First-principles data

tetragonal Ag2HgBr4 (silver mercury bromide) (I-42m), (101) slab, 5.4 Å film
functional: r2SCAN+SOC
theoretical direct band gap: 2.472 eV

Sc3SiSe2 (C2/c), (010) surface, 17.2 Å film
functional: TM
theoretical band gap: 0.0 eV

IrCo7Ni2 (C2/m), (100) surface, 12.5 Å film
functional: HSE06 hybrid DFT
theoretical band gap: 0.0 eV

cubic Zr-Au-Al compound ZrAu2Al (Fm-3m), Nb_Zr, 1 in 8
functional: DFT (PBEsol)
density of states within about 0.4 eV of the Fermi energy: 0.439 states/eV per atom

orthorhombic Hf-Ti-Bi compound Hf3TiBi4 (Pmmn), free-standing 2D crystal, 2 layers
functional: HSE06+D3(BJ)
theoretical band gap: 0.0 eV

Mg2CuGaS4 (I-42m), As substituting for S, 1 in 16
functional: DFT (PBEsol)
remark: doubtful
substitutional energy: 2.5 eV

triclinic KSO4 (P-1)
functional: DFT-LDA
theoretical band gap: 3.6 eV

orthorhombic Mo-Co compound MoCo3(100) slab (Pmmn), 4.0 Å film
functional: optB88-vdW
remark: doubtful: it includes the strain energy of another functional's geometry
surface formation energy: 2.8 J m-2

tetragonal Co2TmB2C(100) slab (I4/mmm), 6.9 Å film
functional: DFT (PBEsol)
magnetization M: 0.4 μB/atom

VSn3S6Se2 (P2/m), Pb substituting for Sn (site 2 of 3), 1 in 6
functional: HSE06+D3(BJ)
remark: doubtful: it includes the strain energy of another functional's geometry
substitutional energy: 1.3 eV

trigonal HgSbP(11-20) slab (P3m1), 5.8 Å film
functional: N12-SX
remark: doubtful: this k-mesh is coarse for a metal
conduction band minimum below the vacuum level: 3.5 eV

stannite Cu2CdGeSe4 (I-42m), Hf substituting for Cd, 1 in 4
functional: r2SCAN+rVV10
remark: doubtful: the moment doesn't fit the electron count, so bands are partly filled on this k-mesh
total magnetic moment per cell: 0.739 μ_B
largest atomic spin magnetic moment: 0.105 μ_B

orthorhombic HfTa3Si2 (hafnium tantalum silicide) (Fmm2)
functional: DFT (PBEsol)
mean atomic volume: 16 Å³ per atom

trigonal V2AlF9 (vanadium aluminum fluoride) (P-3m1)
functional: WC
largest atomic spin magnetic moment: 1.835 μ_B

tetragonal U3Si
functional: MS-B86bl
density of states within about 0.2 eV of the Fermi energy: 2.148 states/eV per atom

AlB2-type ZrB2 (P6/mmm)
functional: AM05
density of states within about 0.4 eV of the Fermi energy: 0.107 states/eV per atom

trigonal Ni4Sr2GeSi(10-10) slab (P-3m1), 10.5 Å film
functional: GAM
theoretical band gap: 0.0 eV

monoclinic Pt2Se3 (platinum selenide) (C2/m), V_Pt× (next to 6 Se), 30-atom cell, Se-rich
functional: PET-OMat-S (machine-learned potential)
remark: doubtful: it includes the strain energy of another functional's geometry
E_form: 2.2 eV

Fe3B (Pnma), (010) surface, 6.5 Å film
functional: r2SCAN meta-GGA
electron work function: 3.7 eV

orthorhombic Ga2TeSe (Pnma), free-standing 2D crystal, 1 layer
functional: HSE06+D3
theoretical direct band gap: 2.418 eV
observed: GaTe0.5Se0.5 (alloy, monoclinic, C2/m): band gap 1.8 eV (nanostructure, photoluminescence)

rhombohedral Mo-Ru-Cu-Al compound Mo2Ru4CuAl(11-20) slab (R-3m), 4.3 Å film
functional: r2SCAN meta-GGA
average nearest-neighbor distance ⟨dNN⟩: 2.458 Å
extent of the slab's atomic coordinates along the surface normal: 2.532 Å
minimum interatomic distance: 2.392 Å

monoclinic Mg4NiO5 (magnesium nickel oxide) (C2/m), (100) slab, 4.3 Å film
functional: vdW-DF2
theoretical band gap: 0.0 eV

TiW2 (I4/mmm), (101) surface, 11.9 Å film
functional: HSE06 hybrid DFT
remark: doubtful: it includes the strain energy of another functional's geometry
surface formation energy: 3.1 J m-2

tetragonal Ni3Ge (nickel germanide) (I4/mmm)
functional: DFT-LDA
density of states within about 0.2 eV of the Fermi energy: 0.675 states/eV per atom
Fermi-surface average of vF: 3.595 10⁵ m/s

infinite-layer CuCaO2, Mg_Cu, 25% Mg
functional: rMS-RPBEl
density of states within about 0.4 eV of the Fermi energy: 0.148 states/eV per atom

LiCaGaF6 (P312), (11-20) surface, 5.1 Å film
functional: sX-LDA
IP: 10.5 eV

cubic Cs2PoI6(111) slab (Fm-3m), 20.3 Å film
functional: HSE06 hybrid DFT
theoretical direct band gap: 2.574 eV

tetragonal Ni-Cu-Al compound Ni4CuAl3(110) slab (P4/mmm), 10.2 Å film
functional: r2SCAN meta-GGA
average nearest-neighbor distance ⟨dNN⟩: 2.411 Å
extent of the slab's atomic coordinates along the surface normal: 8.289 Å
minimum interatomic distance: 2.332 Å

V2CS2 (P-3m1), sheet, 1 layer
functional: rMS-RPBEl
electron work function: 5.3 eV

hexagonal Sc-Pt-Ga compound Sc3PtGa5 (P-62m)
functional: MS-PBEl
density of states within about 0.4 eV of the Fermi energy: 0.255 states/eV per atom

orthorhombic La4PdPtN4 (lanthanum palladium platinum nitride) (Cmmm)
functional: LAK
remark: doubtful: the gap is so narrow that the bands may be inverted
hole effective mass (harmonic mean over directions): 0.278 mₑ

Rh2Pt4In7Sn (Pm)
functional: r2SCAN meta-GGA
ρ: 10.87 g/cm³
average nearest-neighbor distance ⟨dNN⟩: 2.696 Å
lattice parameter a: 7.211 Å
b lattice parameter: 4.185 Å
cell length c: 9.957 Å
lattice angle β of the conventional cell: 104.0 °